DFT (r2SCAN) predicts that CeAc3N4 in Pmn21, #31 has an average volume per atom of 20.2 Å^3/atom. DFT (r2SCAN) predicts that Hf6IrAl2 in P-62m, #189 has an average volume per atom of 20.1 Å^3/atom. r²SCAN+U gives RaCuP2O7 in P-1, #2 an average volume per atom of 13.6 Å^3/atom. DFT (r2SCAN) predicts that Ca3Rh2Si4 in C2/m has an average volume per atom of 19.6 Å^3/atom. DFT (r2SCAN) predicts that Sc2PtIn in P4/mmm, #123 has an average volume per atom of 20.2 Å^3/atom. DFT (r2SCAN) gives Cu4Au3Ga2 in C2/m an average volume per atom of 14.3 Å^3/atom. DFT (r2SCAN) predicts that Ca3Pd2Cu7 in R-3m, #166 has an average volume per atom of 16.3 Å^3/atom. DFT (r2SCAN) predicts that Co3Ni2Ir6 in P-1 has an average volume per atom of 12.8 Å^3/atom. DFT (r2SCAN) predicts that Ba5La in Cm, #8 has an average volume per atom of 60.2 Å^3/atom. r²SCAN+rVV10 gives CsNa2CuCl4 in Cmcm, #63 an average volume per atom of 24.9 Å^3/atom. r²SCAN+rVV10 predicts that Cs2Ag2ThS4 in C2/m, #12 has an average volume per atom of 27.6 Å^3/atom. DFT (r2SCAN) predicts that SrScAu2 in Fm-3m has an average volume per atom of 23.1 Å^3/atom. DFT (r2SCAN) predicts that V5Mo in C2/m, #12 has an average volume per atom of 13.8 Å^3/atom. DFT (r2SCAN) predicts that Sr2YZn4Si4 in Immm, #71 has an average volume per atom of 20.2 Å^3/atom. DFT (r2SCAN) gives Na4MgF6 in R-3c an average volume per atom of 12.1 Å^3/atom. As measured, C20H14N2O8 (P-1) has a volume of 9.84 Å³/atom (296 K, diffraction). r²SCAN+rVV10 predicts that C20H14N2O8 in P-1, #2 has an average volume per atom of 9.3 Å^3/atom. DFT (r2SCAN) predicts that Li3MnV2S6 in C2/m, #12 has an average volume per atom of 16.1 Å^3/atom. DFT (r2SCAN) gives Sr2RhCu3Sn4 in P-4m2, #115 an average volume per atom of 22.2 Å^3/atom. DFT (r2SCAN) gives Y2MgAg5 in I4/mmm, #139 an average volume per atom of 20.8 Å^3/atom. DFT (r2SCAN) predicts that Ti2PdP2 in P63/mmc has an average volume per atom of 15.4 Å^3/atom. DFT (r2SCAN) gives TmPaN2Se in I4mm an average volume per atom of 18.0 Å^3/atom. DFT (r2SCAN) gives La4Sn in Imma an average volume per atom of 32.4 Å^3/atom. r²SCAN+rVV10 predicts that C11H11Br2NO5 in P-1, #2 has an average volume per atom of 10.7 Å^3/atom. r²SCAN+rVV10 predicts that KLi2AcCl6 in R3, #146 has an average volume per atom of 23.5 Å^3/atom.